crystal; space group; system; expt.; functional; remark; result
W3MoS8; -; sheet; -; HSE06@PBE; -; conduction band minimum below the vacuum level 3.53 eV
Ni6GeSi2; P-62m, no. 189; -; -; DFT-PBE; -; "D_calc 7.763 g/cm3; mean NN distance 2.361 Å; unit-cell edge length a 6.515 Å; lattice constant c 2.798 Å; average Ni-site bond length (first coordination sphere) 2.550 Å"
SnGeO4; Pnc2, no. 30; -; -; GW (G₀W₀@PBEsol); -; calculated VBM–CBM gap 3.01 eV
hafnium titanate; I-4m2, no. 119; [110]–[001] shear strain: +0.75%; -; MACE-MPA-0+D3(BJ) (machine-learned potential); doubtful: the cells may differ in a second way, such as a distortion that only some of them made, so their differences needn't come from the stated change; "strain energy -0.889 meV atom⁻¹; shear component of the stress tensor 0.892 GPa"
orthorhombic germanium monosulfide; -; ε_biax = +3% in the (100) plane, all other strains zero; -; rev-vdW-DF2; -; "mean NN distance 2.446 Å; min. S–1NN distance 2.446 Å; first-shell S bond distance (max.) 2.485 Å"
Co4HgCdO8; F-43m, no. 216; -; -; CHGNet 0.3.0 (machine-learned potential); -; average volume per atom 11.0 Å³ per atom
α-tin; Fd-3m, no. 227; -; volume = 34.19 Å³/atom (diffraction); GFN1-xTB (tight binding); -; average volume per atom 34.4 Å³ per atom
W4S5Se3; P3m1, no. 156; -; -; PBE+D3(BJ); -; calculated min. direct gap 1.419 eV
Sn4S3Te; R-3m; -; -; PET-OMAD-S (machine-learned potential); -; "isotropic shear modulus μ (Hill approximation) 23.40 GPa; E_VRH 61.21 GPa; elastic stiffness constant C11 84.08 GPa; elastic stiffness constant C12 27.64 GPa; elastic stiffness constant C13 47.06 GPa; elastic stiffness constant C33 66.19 GPa"
Sn3Ti2O10; P-421m, no. 113; -; -; rigid-ion Morse (force field); -; average volume per atom 11.4 Å³ per atom
Cu2Cd3P10; R3m; +1% uniaxial strain along [1-100]; -; DFT-PBE; -; calculated min. direct gap 1.026 eV
aluminum phosphate; I-4, no. 82; -1.2% [110] uniaxial strain; -; GLLB-SC; -; hole effective mass mh* harmonically averaged over directions 5.484 mₑ
hexagonal close-packed nickel; -; +0.8% [1-100] uniaxial strain; -; MACE-MPA-0 (machine-learned potential); without LO-TO splitting; top zone-centre optical mode 284 cm^-1
NaLiTe; P4/nmm; -; -; DFT (LDA); -; "elastic stiffness constant C13 18.37 GPa; elastic stiffness constant C33 44.60 GPa; elastic stiffness constant C44 15.14 GPa; VRH Poisson's ratio 0.255; polycrystalline longitudinal sound velocity 3.651 km/s; vt (polycrystal) 2.093 km/s"
Al3Co3Ni2; P4mm, no. 99; -; -; DFT-PBEsol; -; "D_calc 6.728 g/cm3; mean NN distance 2.394 Å; unit-cell edge length a 2.922 Å; lattice constant c 10.84 Å; average Co-site bond length (first coordination sphere) 2.480 Å"
LaAs3O8; Cm; -; -; MACE-MPA-0 (machine-learned potential); without LO-TO splitting; top zone-centre optical mode 803 cm^-1
MoWGeSi3; Pm, no. 6; ε_biax = +2% in the (001) plane, all other strains zero; -; PET-MAD-S 1.6 (machine-learned potential); -; "strain energy 15.24 meV atom⁻¹; average in-plane stress (tensile positive) 8.569 GPa"
Al4PSb3; Pmm2; -1% biaxial strain in the (001) plane; -; revPBE+D3; -; calculated VBM–CBM gap 0.65 eV
In2NP; Pmc21, no. 26; -; -; SevenNet-l3i5+D3(BJ) (machine-learned potential); -; lowest optical-branch frequency at the BZ center (negative for an imaginary mode) 58.61 cm^-1
Ag3Sn; Pm-3m; -; -; optB88-vdW; doubtful; average electron speed at the Fermi level 10.98 10⁵ m/s
MnFeAs; P-62m; -3% biaxial strain in the (10-10) plane; -; DFT-PBE; -; calculated VBM–CBM gap 0.00 eV
NbSSe; -; 2D form, with the lattice vectors of MoSSe; -; DFT (r2SCAN); -; calculated VBM–CBM gap 0.00 eV
Mo3WSe12; -; 2D form; -; hybrid DFT (HSE06); doubtful: this k-mesh is coarse for a metal; electron work function 5.14 eV
sodium azide; C2/m, no. 12; pressure: 1.5 GPa; -; DFT-PBEsol; -; hole effective mass mh* harmonically averaged over directions 2.263 mₑ